Calculated properties

Within RPBE, AuCuSn$_2$ (space group P-3m1, trigonal) is found to have an E$_f$ of -0.02 eV per atom.
Ga$_3$Al$_3$As$_5$Sb (space group P3m1, trigonal) (+2% (0001) biaxial strain) was studied in GFN1-xTB (tight binding), where its average volume per atom equals 24.3 Å^3/atom.
Within optB88-vdW, TaWSSe$_3$ (space group P3m1, trigonal) (+0.75% (0001) biaxial strain) is found to have an electronic density of states near the Fermi level (within about 0.2 eV) of 0.438 states/eV per atom, an energy relative to the unstrained structure of 1.658 meV/atom and an average of the two in-plane principal stresses (tension taken as positive) of 1.642 GPa.
Within PET-OMAD-S (machine-learned potential), Al$_7$P$_4$As$_3$ (space group R3m, rhombohedral) (R3m-ordered, unlike-pair fraction 14%) is found to have an average volume per atom of 21.5 Å^3/atom.
TiNbCN (space group R3m, rhombohedral) was studied in DFT-PBEsol, where its average volume per atom equals 10.2 Å^3/atom.
Within rigid-ion Morse (force field), ZnSnO$_3$ (space group C2/m, monoclinic) (+2.25% shear, axes [100] and [010]) is found to have an energy relative to the unstrained structure of 1.331 meV/atom and a shear component of the stress tensor of 1.557 GPa.
Within DFT-PBEsol, ordered Cd$_{0.5}$Zn$_{0.5}$MnTe$_2$ (space group Cm, monoclinic) (-2% (001) biaxial strain) is found to have a lattice parameter a of 14.31 Å, a unit-cell edge length b of 4.346 Å, a unit cell dimension c of 7.865 Å, a ρ of 5.481 g/cc, an avg. NN distance r$_{NN}$ of 2.666 Å and a minimum first-shell distance around Cd of 2.797 Å.
ZrGeO$_4$ (space group I4$_1$/a, tetragonal) (+1.2% (110) biaxial strain) was studied in HSE06@PBE, where its calculated E$_g$^dir equals 6.044 eV.
In the lab, HgTe (F-43m) at ambient pressure shows a density of 8.081 g/cm³ (single crystal, 290 K). In the lab, HgTe (coloradoite, cubic, F-43m) at ambient pressure shows a = 6.46 Å. zinc-blende HgTe (at 4 GPa) was studied in DFT-PBE, where its lattice parameter a equals 6.446 Å, its ρ equals 8.140 g/cc, its avg. NN distance r$_{NN}$ equals 2.791 Å, its minimum first-shell distance around Hg equals 2.791 Å, its d$_{max}$ from Hg to its first coordination shell equals 2.791 Å and its relative change in volume ΔV/V$_0$ equals -8.701 %.
Within vdW-DF2, ordered WS$_{1.5}$Te$_{0.5}$ (space group Pmn2$_1$, orthorhombic) is found to have a calculated electronic band gap of 0.73 eV.
Within DFT-PBEsol, Pb$_3$HfNb$_2$O$_9$ (space group Cmmm, orthorhombic) is found to have an average volume per atom of 13.4 Å^3/atom.
Within DFT-PBEsol, InGaNSb (space group P3m1, trigonal) is found to have a lowest optical-branch frequency at the BZ center (negative for an imaginary mode) of 51.85 cm⁻¹.
In experiments on SnSe (Pnma), the formation enthalpy is -88.7 kJ/mol. Within MACE-MPA-0 (machine-learned potential), alpha-SnSe (space group Pnma, orthorhombic) (remark: doubtful: it includes the strain energy of another functional's geometry) is found to have an E$_f$ of -0.44 eV per atom.
CoNiSi$_4$ (space group P4/mmm, tetragonal) (+3% (001) biaxial strain) was studied in DFT-PBEsol, where its calculated electronic band gap equals 0.00 eV.
Within DFT (LDA), PI3 (space group R-3) (remark: doubtful: the k-points may have missed a band edge, or a crossing of bands) is found to have a calculated E$_g$^dir of 1.825 eV.
A free-standing 2D crystal of TiSnS$_4$ (+3% uniaxial strain along the shortest lattice vector, other dimensions fixed) was studied in DFT-PBE, where its energy relative to the unstrained structure equals 6.324 meV/atom and its uniaxial stress (tension positive) equals 1.942 N/m.
ordered MgGe$_{0.5}$Sn$_{0.5}$N$_2$ (space group Pc, monoclinic) was studied in DFT-PBE, where its minimum first-shell distance around N equals 1.882 Å and its d$_{max}$ from N to its first coordination shell equals 2.172 Å.
Within DFT-PBE, Sn2FeNbO6 (space group P4/mmm) is found to have a net magnetic moment μ of 0.26 μB per atom.
PbGe2Si2 (space group R3m) (at 1 GPa) was studied in revTPSS, where its electronic density of states near the Fermi level (within about 0.2 eV) equals 0.089 states/eV per atom.
Within DFT-PBEsol, TaMoCo$_4$ (space group P-6m2, hexagonal) is found to have an average volume per atom of 11.9 Å^3/atom.
Co6PdNi (space group Pm) (-4.5% biaxial strain in the (001) plane) was studied in DFT-PBE, where its electronic density of states near the Fermi level (within about 0.2 eV) equals 1.041 states/eV per atom, its spin polarization near the Fermi level equals -69.42 % and its maximum site-projected spin moment equals 1.673 Bohr magnetons.
Within MACE-MPA-0 (machine-learned potential), NbWAl10 (space group P312) (-1.5% biaxial strain in the (0001) plane) is found to have an average volume per atom of 15.1 Å^3/atom.
Within DFT (r2SCAN), LaAu$_2$Si$_2$ (space group I4/mmm, tetragonal) (-1.5% (001) biaxial strain) is found to have a strain component in the direction normal to (001) of 1.397 %.
Within PET-OMat-S (machine-learned potential), Fe$_6$PtAg (space group P4/mmm, tetragonal) (remark: doubtful: it relaxed to a cell whose proportions differ from the given one's by over 8%) is found to have a C$_{44}$ of 92.67 GPa, a Poisson's ratio (Voigt–Reuss–Hill average) of 0.340, an aggregate compressional wave velocity V$_P$ of 4.383 km s⁻¹, a transverse wave speed c$_T$ in a polycrystalline solid of 2.159 km s⁻¹ and a Debye temperature from elastic constants of 305.6 K.
Experimentally, TaS2 (Fmm2) has a volume of 35.06 Å³/atom (diffraction). TaS$_2$ (space group Pa-3, cubic) was studied in DFT (LDA), where its average volume per atom equals 17.7 Å^3/atom.
BaCaMgTeO$_6$ (space group F-43m, cubic) was studied in DFT-PBEsol, where its average volume per atom equals 12.6 Å^3/atom.
Within GFN1-xTB (tight binding), ordered In$_{0.5}$Ga$_{0.5}$N (space group P3m1, trigonal) (-1.2% [0001] uniaxial strain) (remark: without LO-TO splitting) is found to have a highest optical phonon frequency at Γ of 473 cm⁻¹.
Within DFT (LDA), AgCuBr$_2$ (space group P3m1, trigonal) is found to have an E$_f$ of -0.42 eV per atom.
tetragonal PbTiO$_3$ (space group P4mm, tetragonal) (+1.5% [110] uniaxial strain) was studied in GW (G0W0@LDA), where its calculated electronic band gap equals 3.13 eV.
cubic perovskite RbMnF$_3$ was studied in hybrid DFT (HSE06), where its net magnetic moment μ equals 0.00 μB per atom.
Within DFT-PBE, SrPbTi$_2$O$_6$ (space group P4/mmm, tetragonal) is found to have an E$_f$ of -2.73 eV per atom.
As measured, GaAs (F-43m) has a volume of 22.59 Å³/atom (diffraction). Within PET-OMat-S (machine-learned potential), GaAs is found to have an average volume per atom of 23.8 Å^3/atom.